First-principles data

Ni7Ga4Si3 in R3 / r²SCAN / volume 11.5 Å3/atom
triclinic BeInAl<sub>2</sub>AsSe<sub>4</sub> in P1 / r2SCAN+rVV10 / volume 23.6 Å3/atom
BiTcO5 in P-1 / r2SCAN+rVV10 / volume 17.1 Å3/atom
hexagonal YN in P6<sub>3</sub>/mmc / r2SCANh / volume 17.1 Å3/atom; vs observed: YN (Fm-3m): volume = 14.65 Å³/atom (diffraction)
hexagonal Sr<sub>5</sub>V<sub>3</sub>O<sub>12</sub>I in P6<sub>3</sub>/m / r²SCAN / volume 16.7 Å3/atom
monoclinic Lu<sub>6</sub>Ge<sub>4</sub>O<sub>17</sub> in P2/c / HSE / volume 13.7 Å3/atom; vs observed: volume = 13.47 Å³/atom (diffraction)
inverse perovskite Ba<sub>3</sub>SiO / r2SCAN+rVV10 / volume 30.4 Å3/atom
trigonal Ag<sub>4</sub>F<sub>3</sub> in P-3m1 / r2SCAN+rVV10 / volume 14.0 Å3/atom
cubic Cu<sub>3</sub>AuTiTe<sub>4</sub> in P-43m / r2SCANh / volume 25.3 Å3/atom
ThAs2 in P4/nmm / r²SCAN / volume 24.2 Å3/atom; vs observed: volume = 23.86 Å³/atom (diffraction)
Mg6ZnAlSbTe7 in Pmn21 / r2SCAN+rVV10 / volume 32.1 Å3/atom
tetragonal Sc<sub>2</sub>WO<sub>6</sub> in P4<sub>2</sub>/mnm / r2SCAN+U / volume 11.7 Å3/atom
monoclinic CsAlSe<sub>2</sub> in C2/c / r²SCAN / volume 34.8 Å3/atom
orthorhombic Sn<sub>2</sub>GeO<sub>6</sub> in Pbcn / HSE / volume 10.8 Å3/atom
triclinic Cs<sub>16</sub>Li<sub>16</sub>Co<sub>7</sub>BO<sub>32</sub> in P1 / r2SCAN+U / volume 16.4 Å3/atom
rhombohedral InGaO<sub>3</sub> in R3c / r²SCAN / volume 11.0 Å3/atom; vs observed: InGaO3 (P63/mmc): volume = 11.42 Å³/atom (diffraction)
AuGa15As15I in Cm / r2SCANh / volume 23.3 Å3/atom
trigonal NiCu<sub>2</sub>In<sub>4</sub>Sn<sub>2</sub> in P-3m1 / GGA-PBEsol / volume 20.3 Å3/atom
orthorhombic SbB<sub>3</sub>O<sub>6</sub> in P2<sub>1</sub>2<sub>1</sub>2<sub>1</sub> / r2SCAN+rVV10 / volume 12.4 Å3/atom
Y5Ni2 in C2/c / r²SCAN / volume 25.7 Å3/atom
rhombohedral InNbO<sub>3</sub> in R3m / r²SCAN / volume 13.7 Å3/atom
CaMg4Zn in P-6m2 / revTPSS / volume 24.1 Å3/atom
B82 Ni<sub>2</sub>In / GGA-PBEsol / volume 13.4 Å3/atom; vs observed: volume = 12.97 Å³/atom (diffraction)
rhombohedral CoPdPt<sub>2</sub> in R3m / r²SCAN / volume 14.3 Å3/atom